{"compound": "Co3Fe", "space_group": "C2/m", "method": "EAM (force field)", "bulk modulus [GPa]": 164}
{"compound": "CrMoW2N4", "space_group": "P-3m1, No. 164", "system": "uniaxial [0001] strain of -1%", "method": "GGA-PBEsol", "remark": "doubtful", "ΔE vs. the undeformed cell [meV per atom]": 2.070, "uniaxial stress σ (positive in tension) [GPa]": -7.091}
{"compound": "SrIn2S4 (strontium indium sulfide)", "space_group": "Cccm, No. 66", "system": "under +4.5% shear between [010] and [100]", "method": "PW91", "remark": "doubtful", "effective mass of electrons [m_e]": 0.28}
{"compound": "Li2GaScO4", "space_group": "C2/m", "method": "GGA-PBEsol", "V/N [A^3/atom]": 9.5}
{"compound": "AlLuSi2O7", "space_group": "C2/c, No. 15", "system": "using the LuScSi2O7 cell parameters", "method": "GGA-PBEsol", "calculated energy band gap [eV]": 3.77}
{"compound": "w-boron nitride", "lab value": "BN (hexagonal, P63/mmc): band gap 6.0 eV (direct)", "method": "HSE", "calculated energy band gap [eV]": 6.56}
{"compound": "Cu2IrAg", "space_group": "C2/m", "method": "SevenNet-l3i5 (machine-learned potential)", "lowest zone-centre optic mode frequency (negative when imaginary) [1/cm]": 83.13}
{"compound": "KLaZr2O6", "space_group": "Pmm2", "system": "at 8 GPa", "method": "GGA-PBEsol", "lattice constant a [Å]": 4.019, "b-axis length [Å]": 8.188, "unit-cell edge length c [Å]": 4.030, "theoretical density [g cm⁻³]": 5.715, "⟨dNN⟩ [Å]": 2.161, "d_min(K–first shell) [Å]": 2.816}
{"compound": "ordered Hg0.5Mg0.5S", "space_group": "P3m1, No. 156", "system": "uniaxial [0001] strain of +1%", "method": "PBE0@PBE", "calculated energy band gap [eV]": 2.35}
{"compound": "ZrHf2BC2", "space_group": "P3m1, No. 156", "system": "uniaxial [0001] strain of +1%", "method": "GGA-PBE", "V/N [A^3/atom]": 13.3}
{"compound": "NiPdSi2", "space_group": "Pmm2, No. 25", "method": "GGA-PBEsol", "E_f [eV atom⁻¹]": -0.54}
{"compound": "Al4B4N4As3P", "space_group": "P-6m2, No. 187", "system": "+3% equibiaxial strain in (0001)", "method": "PBE+D3(BJ)", "remark": "without LO-TO splitting", "highest Γ-point phonon frequency [1/cm]": 892}
{"compound": "SnHfS4", "space_group": "P21/m, No. 11", "method": "PET-OMat-S (machine-learned potential)", "remark": "without LO-TO splitting", "highest Γ-point phonon frequency [1/cm]": 326}
{"compound": "ZrWSe5", "space_group": "I4mm", "system": "at 1.5 GPa", "method": "rSCAN", "calculated energy band gap [eV]": 0.00}
{"compound": "AgIn", "space_group": "Fd-3m", "method": "r²SCAN", "electronic density of states near the Fermi level (within about 0.2 eV) [states/eV per atom]": 0.361, "mean magnitude of the group velocity on the Fermi surface [10⁵ m/s]": 11.56}
{"compound": "Ge2ZrHfO6", "space_group": "Pmm2", "method": "r²SCAN", "remark": "doubtful", "reciprocal of the direction-averaged inverse hole effective mass [m_e]": 0.744}
{"compound": "InAlO3", "space_group": "P63/mmc", "system": "-1% biaxial strain in the (10-10) plane", "method": "r²SCAN", "effective mass of electrons [m_e]": 0.30}
{"compound": "Mo2Nb2S5Se3", "space_group": "P3m1, No. 156", "method": "r2SCAN+D3(BJ)", "V/N [A^3/atom]": 19.6}
{"compound": "ordered CdS0.5Se0.5", "space_group": "P4/mmm, No. 123", "method": "PET-OMAD-S (machine-learned potential)", "Voigt–Reuss–Hill shear modulus [GPa]": 32.48, "Young's modulus (Voigt–Reuss–Hill average) [GPa]": 84.85, "C11 [GPa]": 114.6, "C12 [GPa]": 59.61, "C13 [GPa]": 44.26, "C33 [GPa]": 131.7}
{"compound": "ThCr2Si2-type Ni2KSe2", "system": "external pressure of 4.5 GPa", "lab value": "Ni2KSe2 (tetragonal ThCr2Si2-type, I4/mmm) at ambient pressure: a = 3.91, c = 13.414 Å (powder, diffraction)", "method": "GGA-PBE", "lattice constant a [Å]": 3.888, "unit-cell edge length c [Å]": 12.40, "theoretical density [g cm⁻³]": 5.572, "⟨dNN⟩ [Å]": 2.539, "d_min(Ni–first shell) [Å]": 2.357, "maximum first-shell bond length around nickel [Å]": 2.357}
{"compound": "orthorhombic Ag2SO4", "space_group": "Fddd", "system": "-1% biaxial strain in the (100) plane", "lab value": "unstrained Ag2SO4 (orthorhombic, Fddd): band gap 3.86 eV (powder, 300 K, UV-vis-NIR diffuse reflectance)", "method": "r²SCAN", "calculated energy band gap [eV]": 1.69}
{"compound": "ScNa3F2Cl4", "space_group": "I4/mmm, No. 139", "method": "PET-MAD-S 1.6 (machine-learned potential)", "remark": "without LO-TO splitting", "highest Γ-point phonon frequency [1/cm]": 553}
{"compound": "rock-salt silicon carbide", "system": "uniaxial [111] strain of +3.6%", "lab value": "unstrained SiC (3-layer polytype, F-43m): highest zone-centre phonon 795 cm⁻¹ (Raman)", "method": "GGA-PBEsol", "remark": "without LO-TO splitting", "highest Γ-point phonon frequency [1/cm]": 396}
{"compound": "CaCdO2", "space_group": "P4/mmm", "system": "on the lattice of CaCuO2", "method": "GGA-PBE", "⟨dNN⟩ [Å]": 2.089, "mean bond length between the Cd site and its 4 nearest neighbours [Å]": 1.945}
{"compound": "ordered W0.5Mo0.5O3", "space_group": "Fm-3m, No. 225", "method": "GGA-PBE", "remark": "doubtful: the gap is so narrow that the bands may be inverted", "reciprocal of the direction-averaged inverse hole effective mass [m_e]": 1.742}
{"compound": "zinc-blende Sn0.5Ge0.5", "method": "RPBE", "remark": "doubtful", "electronic density of states near the Fermi level (within about 0.2 eV) [states/eV per atom]": 0.048}
{"compound": "CaTiO3", "space_group": "Amm2", "lab value": "CaTiO3 (orthorhombic perovskite, Pnma): smallest direct gap 3.5 eV (Gamma-Gamma, approximate)", "method": "GW (G0W0 from PBE)", "calculated smallest direct gap [eV]": 4.645}
{"compound": "VTiO4", "space_group": "Imm2, No. 44", "method": "AM05", "remark": "doubtful: it includes the strain energy of another functional's geometry", "structural energy difference relative to the P21/c form [meV per atom]": 2.03}
{"compound": "HfZr3Se8", "space_group": "P-4m2", "system": "at 2 GPa", "method": "PBE0@PBE", "remark": "doubtful: the step to a band edge, which was taken from another method's bands, may not hold here", "calculated smallest direct gap [eV]": 1.870}
{"compound": "HgSnPbS3", "space_group": "I4mm, No. 107", "method": "GGA-PBEsol", "lattice constant a [Å]": 4.084, "unit-cell edge length c [Å]": 16.88, "theoretical density [g cm⁻³]": 7.345, "⟨dNN⟩ [Å]": 2.670}
{"compound": "L12 FeNi3", "space_group": "Pm-3m, No. 221", "lab value": "C11 246 GPa (298 K)", "method": "PW91", "electronic density of states near the Fermi level (within about 0.2 eV) [states/eV per atom]": 0.814, "mean magnitude of the group velocity on the Fermi surface [10⁵ m/s]": 2.690, "spin polarization around the Fermi energy [%]": -61.72, "Voigt–Reuss–Hill shear modulus [GPa]": 93.28, "Young's modulus (Voigt–Reuss–Hill average) [GPa]": 241.3, "C11 [GPa]": 275.2}
{"compound": "PbSe", "system": "sheet", "method": "optB88-vdW", "lowest zone-centre optic mode frequency (negative when imaginary) [1/cm]": 128.4}